Calculated properties

Nb$_3$SeS$_3$ (#11) by r²SCAN+rVV10 → a-axis plasma frequency 0.86 eV, plasma frequency along the b axis 2.88 eV, unscreened plasma frequency along c 0.80 eV, free-carrier plasma frequency along the direction where it is highest 2.88 eV
BaMn2CmO6 (P4/mmm) by r²SCAN+U → volume 12 Å³/atom
orthorhombic BaSi$_2$ (#62), start: r²SCAN by G0W0 from r²SCAN → smallest direct quasiparticle gap from G0W0 on top of r2SCAN 1.57 eV, difference between the direct and fundamental band gaps (G0W0 from r2SCAN) 0.13 eV [expt.: BaSi2 (Pnma): smallest direct gap = 1.39 eV (film, 500 nm, 295 K, direct absorption edge from photocurrent spectrum)]
Lu$_2$WO$_6$ (#13) by MPB, on r²SCAN with the gap of HSE06 → minimum pitch between two waveguides at 633 nm 918 nm
Ta$_3$Mo$_5$ (#71) by r2SCAN → volume 16 Å³/atom
NaNb3O8 (P21/c) by HSE06 → computed electronic band gap 4.7 eV
Cd$_4$Te$_3$Se (#215) by AMSET without the carriers' screening of phonons (r²SCAN's bands fitted to HSE06's, with spin-orbit coupling) → S (AMSET, n$_e$ = 10¹⁹ cm⁻³, T = 900 K) -172 uV/K, polar optical phonon scattering rate of electrons in the pure crystal at 900 K 97.8 per ps, polar optical phonon (POP) fraction of intrinsic electron scattering at 900 K 95 %
CaMg4Zn2 (P42/mnm) by r2SCAN → E$_{form}$ -0.1 eV atom⁻¹
Sc$_2$MoO$_6$ (#136) by r²SCAN+rVV10 → E$_{form}$ -3.1 eV atom⁻¹
Zr$_6$AlO (#148) by r2SCAN → ρ 6.18 g/cm3, decomposition energy (negative if stable) 89 meV/atom, cohesive energy (E$_{coh}$) 5.90 eV atom⁻¹, density of states at the Fermi level 0.87 per eV per atom
Sc$_5$AsS$_4$ (#71) by r2SCAN → B$_0$ 102 GPa
Fe$_4$Co$_8$Ga$_3$Ge (#166) by r2SCAN → largest local moment 2.99 μB, J$_s$ 1.35 T, abs((N_↑ − N_↓)/(N_↑ + N_↓)) at E$_F$ 40 %, energy gain of the FM state over the most stable alternative spin configuration 92 meV per magnetic atom
Ta$_6$W$_5$Ru (#71) by r2SCAN → volume 17 Å³/atom
Ca$_3$ZnTe$_4$ (#215) by r²SCAN+rVV10 → d$_h$ 0.0 pC/N, largest shear component of the piezoelectric tensor d$_{ij}$ 29.95 pC/N, largest squared coupling factor of the thickness-shear mode 9.0 %
CaEuTbNbO$_6$ (#2) by r2SCAN → shear elastic modulus 75 GPa, Young's modulus (Y) 193 GPa
Ag$_2$HgGeTe$_3$S (#8) by AMSET without the carriers' screening of phonons (r²SCAN's bands fitted to HSE06's, with spin-orbit coupling) → S (AMSET, n$_e$ = 10¹⁹ cm⁻³, T = 600 K) -175 uV/K, polar optical phonon scattering rate of electrons in the pure crystal at 600 K 47.4 per ps